Q: What does DFT-PBE give for an ultrathin sheet of SnGe₃C₄?
A: The formation energy from the elements is 1.0 eV/atom.

Q: What does DFT (LDA) give for Ca2ZrTiO6 [C2/m] (remark: doubtful: it includes the strain energy of another functional's geometry)?
A: The formation energy from the elements is -3.6 eV/atom.

Task: estimate the PET-OMat-S (machine-learned potential) result for WMoIrCo4Cu [Pm].
Answer: formation energy from the elements 0.0 eV/atom

Task: estimate the DFT-r2SCAN result for CdAlInTe₄ [I4̄] (remark: doubtful: it includes the strain energy of another functional's geometry).
Answer: formation energy from the elements -0.5 eV/atom

Task: estimate the DFT-r2SCAN result for Cs₂Pb₂Br₅Cl [I4/mmm].
Answer: formation energy from the elements -1.6 eV/atom

Q: What does DFT-PBEsol give for Cs₄ZnHgCl₈ [Pm]?
A: The formation energy from the elements is -1.6 eV/atom.

Task: estimate the DFT-PBE result for Al₂TaNbO₈ [Immm].
Answer: formation energy from the elements -2.8 eV/atom

Q: What does SevenNet-l3i5 (machine-learned potential) give for Hf2PbSi3N8 [Pm]?
A: The formation energy from the elements is -0.8 eV/atom.

Task: estimate the DFT-PBE result for VNbC2 [P4/mmm].
Answer: formation energy from the elements -0.5 eV/atom

Task: estimate the MACE-MPA-0 (machine-learned potential) result for NiSi2 [Fm-3m].
Answer: formation energy from the elements -0.4 eV/atom
Experimentally, it has a formation enthalpy of -92.9 kJ/mol (298 K).

Q: What does DFT-r2SCAN give for zinc-blende niobium nitride?
A: The formation energy from the elements is -0.9 eV/atom.
When NbN (phase not stated) is measured, the formation enthalpy is -56.2 kcal/mol (298 K).

Q: What does PBE+D3(BJ) give for Li₉Si₄ [P6₃/mmc] (remark: doubtful: it includes the strain energy of another functional's geometry)?
A: The formation energy from the elements is -0.3 eV/atom.

Q: What does DFT-PBE give for WMoO₆ [Amm2] (remark: doubtful: it includes the strain energy of another functional's geometry)?
A: The formation energy from the elements is -2.0 eV/atom.

Task: estimate the MACE-MPA-0 (machine-learned potential) result for LiSi2N3 [Cmc21].
Answer: formation energy from the elements -1.2 eV/atom

Task: estimate the DFT-PBEsol result for HfSiO₄ (hafnium silicate) [P2₁].
Answer: formation energy from the elements -3.0 eV/atom
Experiment gives HfSiO4 (I41/amd) a formation enthalpy of -2050 kJ/mol, or -3.542 eV/atom (powder, 298 K, drop solution calorimetry).

Q: What does PBE+D3 give for GaInO3 [Cm] (remark: doubtful: it includes the strain energy of another functional's geometry)?
A: The formation energy from the elements is -1.7 eV/atom.

Task: estimate the DFT-PBE result for AgAlTe₂ (silver aluminum telluride) [I4̄2d].
Answer: formation energy from the elements -0.4 eV/atom

Q: What does PET-OMat-S (machine-learned potential) give for Sr4AlGa3Si4H4 [P3m1]?
A: The formation energy from the elements is -0.4 eV/atom.

Q: What does DFT-PBE give for In₃GaO₆ [R3]?
A: The formation energy from the elements is -1.6 eV/atom.

Task: estimate the PET-OMat-S (machine-learned potential) result for a sheet of ZrPbPBr [Pmn21] (1 layer) (remark: doubtful: it includes the strain energy of another functional's geometry).
Answer: formation energy from the elements -0.7 eV/atom

Q: What does WC give for LiAgI₂O₆ [P3] (remark: doubtful: it includes the strain energy of another functional's geometry)?
A: The formation energy from the elements is -0.5 eV/atom.

Q: What does PET-OMAD-S (machine-learned potential) give for Ti₃Ta₃Al₂C₄ [P3m1]?
A: The formation energy from the elements is -0.8 eV/atom.

Q: What does r2SCAN+rVV10 give for Ta2ZnS4 [P-3m1]?
A: The formation energy from the elements is -1.1 eV/atom.

Q: What does DFT (LDA) give for MoTe₂ (molybdenum ditelluride) [P2₁/m] (remark: doubtful: it includes the strain energy of another functional's geometry)?
A: The formation energy from the elements is -0.2 eV/atom.
In experiments on MoTe2 (P21/m), the formation enthalpy is -84 kJ/mol, or -0.2902 eV/atom (powder, 298.15 K, quoted from O'Hare and Hope).